Formula	Symmetry	System	Method	Volume [Å^3/atom]	expt.
tetragonal Bi2Te	No. 129	external pressure of 1.5 GPa	PBE+D3(BJ)	29.1	-
alpha-N4Si3	-	(0001) plane strained biaxially by -2.25%	PBE	10.3	unstrained N4Si3 (P31c): volume = 10.49 Å³/atom (diffraction)
tetragonal Bi2GeTe4	No. 119	-	SevenNet-0 (machine-learned potential)	34.5	Bi2GeTe4 (R-3m): volume = 29.61 Å³/atom (diffraction)
trigonal CdS	No. 156	(0001) plane strained biaxially by -3%	Stillinger-Weber (force field)	23.7	unstrained CdS (F-43m): volume = 24.81 Å³/atom (diffraction)
Pr3InN	Pm-3m	-	CHGNet 0.3.0 (machine-learned potential)	26.6	volume = 25.14 Å³/atom (diffraction)
BaZrO2Cl2	P4mm	-	PBEsol	18.7	-
monoclinic HfSi8Ti3Zr4	No. 6	(001) plane strained biaxially by +1.5%	PET-MAD-S 1.6 (machine-learned potential)	16.9	-
O2Ti(B)	No. 12	(010) plane strained biaxially by +1.2%	optB88-vdW	12.3	unstrained TiO2 (P42/mnm): volume = 10.40 Å³/atom (diffraction)
ZnHgI4	P-4m2	-	PBE+D3(BJ)	37.7	-
AlSb	F-43m	at 3 GPa	LDA	27.5	AlSb (F-43m) at ambient pressure: volume = 28.86 Å³/atom (diffraction)
tetragonal InN3ScY	No. 107	(100) plane strained biaxially by -1%	PET-OMAD-S (machine-learned potential)	12.6	-
orthorhombic Co2GeSi	No. 26	uniaxially strained by -0.8% along [100]	PET-OMat-S (machine-learned potential)	12.5	-
rhombohedral AlBNP	No. 160	-	PBE+D3(BJ)	11.4	-
rhombohedral C3Si2Ta3Zr2	No. 160	-	PBEsol	14.0	-
hcp Li	-	(11-20) plane strained biaxially by +1.2%	SevenNet-l3i5 (machine-learned potential)	20.2	unstrained Li (P63/mmc): volume = 21.34 Å³/atom (78 K, diffraction)
orthorhombic Ag4CuIn2Pd	No. 25	-	vdW-DF-C09	17.0	-
cubic inverse perovskite Ca3GeO	-	-	LDA	20.0	volume = 21.14 Å³/atom (diffraction)
trigonal Ge6SiSn5	No. 157	(0001) plane strained biaxially by +1%	GFN1-xTB (tight binding)	27.5	-
Ru11Rh	Amm2	+2.4% biaxial strain in the (010) plane	PET-OMat-S (machine-learned potential)	14.3	-
V2CrTa3C6	C2/m	+0.8% biaxial strain in the (100) plane	PBEsol	10.0	-
hexagonal BN2Sb	No. 189	-	LDA	11.8	-
trigonal MoNb3S7Se	No. 156	-	PBE+D3(BJ)	18.6	-
hexagonal CN2NbW2	No. 187	uniaxially strained by +1.2% along [0001]	PET-OMAD-S (machine-learned potential)	10.4	-
In2Ga5N7	I-4m2	+1.6% biaxial strain in the (001) plane	GFN1-xTB (tight binding)	14.2	-
tetragonal ISe8V2	No. 97	uniaxially strained by +0.75% along [110]	RPBE	29.2	-
rhombohedral O6Pb4Zr	No. 167	-	PBEsol	16.2	-
rhombohedral AlPt	No. 166	-	PET-OMat-S (machine-learned potential)	15.2	-
CaCu2Si2	I4/mmm	-	PBEsol	15.8	volume = 16.32 Å³/atom (diffraction)
orthorhombic MoN2Zr	No. 58	-	SevenNet-l3i5 (machine-learned potential)	11.3	-
spinel Co2CuS4	-	(001) plane strained biaxially by +0.8%	PBE	15.3	unstrained Co2CuS4 (Fd-3m): volume = 15.14 Å³/atom (diffraction)
orthorhombic CdNiO2	No. 47	-	PBE	11.7	-
VMoN2	P-6m2	-1% biaxial strain in the (0001) plane	PBEsol	9.0	-